Calculated properties

DFT-PBEsol gives W replacing vanadium in VTaC$_{2}$ (space group R$\bar{3}$m) (14.3% W doping) a lattice parameter a of 3.060 Å, a unit-cell edge length c of 14.80 Å, an average distance from the dopant site to its 6 nearest neighbors of 2.145 Å and a change in average atomic volume of 1.131 %.

DFT-PBEsol gives Ti2Ta2C3 (space group R3m) a lattice parameter a of 3.085 Å and a unit-cell edge length c of 30.05 Å.

DFT-PBEsol gives In replacing Sn (site 2 of 2) in NaBiSn$_{2}$O$_{6}$ (space group R3) (1 in every 6 substituted) a lattice parameter a of 5.665 Å, a unit-cell edge length c of 14.15 Å, an average distance from the dopant site to its 6 nearest neighbors of 2.178 Å and a change in average atomic volume of 0.757 %.

DFT (r2SCAN) gives LaTi$_{2}$BiO$_{6}$ (space group R32) a lattice parameter a of 5.691 Å and a unit-cell edge length c of 13.08 Å.

Experimentally, ZrO2 (P42/nmc) has a = 5.11 Å (tetragonal, face-centred fluorite-type cell) and a density of 6.1 g/cm³ (tetragonal, high-temperature form). DFT-PBE gives t-zirconium(IV) oxide a lattice parameter a of 3.621 Å, a unit-cell edge length c of 5.283 Å, a D$_{calc}$ of 5.907 g/cc, a mean nearest-neighbour distance of 2.078 Å and a min. internuclear distance of 2.078 Å.

DFT-PBE gives As replacing S in NaLi$_{2}$PS$_{4}$ (space group I$\bar{4}$) (1 in every 16 substituted) a lattice parameter a of 5.678 Å, a unit-cell edge length c of 11.15 Å, a ⟨d$_{NN}$⟩ at the dopant site of 2.275 Å and a change in average atomic volume of 1.134 %.

As measured, YCuAs2 (P4/nmm) has a = 3.888, c = 9.881 Å (293 K, diffraction). DFT-PBEsol gives YCuAs$_{2}$ (space group P4/nmm) a lattice parameter a of 3.867 Å, a unit-cell edge length c of 9.696 Å, a D$_{calc}$ of 6.924 g/cc, a mean nearest-neighbour distance of 2.652 Å and a min. internuclear distance of 2.482 Å.

DFT-PBEsol gives SnPb$_{3}$Se$_{4}$ (space group Pm$\bar{3}$m) a lattice parameter a of 6.068 Å, a D$_{calc}$ of 7.848 g/cc, a mean nearest-neighbour distance of 3.034 Å and an avg. distance from Pb to its 6 NNs of 3.034 Å.

DFT-PBEsol predicts that Sn replacing P (5-fold site) in silver diphosphide (space group P2$_{1}$/c) (1 in every 16 substituted) has a lattice parameter a of 6.345 Å, a b of 5.048 Å, a unit-cell edge length c of 7.758 Å, an average distance from the dopant site to its 5 nearest neighbors of 2.658 Å and a change in average atomic volume of 2.731 %.

PBE+D3(BJ) gives Cl replacing Se in 3R-MoSSe (8.33% Cl doping) a lattice parameter a of 3.206 Å, a unit-cell edge length c of 18.40 Å, an average distance from the dopant site to its 3 nearest neighbors of 2.483 Å and a change in average atomic volume of -0.559 %.

DFT-PBEsol gives Ge$_{3}$SiO$_{8}$ (space group C2/m) a lattice parameter a of 8.716 Å, a b of 5.676 Å, a unit-cell edge length c of 4.373 Å and a conventional unit cell angle β of 90.20 deg.

DFT-PBE predicts that TaNbRu$_{2}$ (space group P4/mmm) has a lattice parameter a of 3.060 Å, a unit-cell edge length c of 6.863 Å, a D$_{calc}$ of 12.30 g/cc, a mean nearest-neighbour distance of 2.725 Å and a min. internuclear distance of 2.687 Å.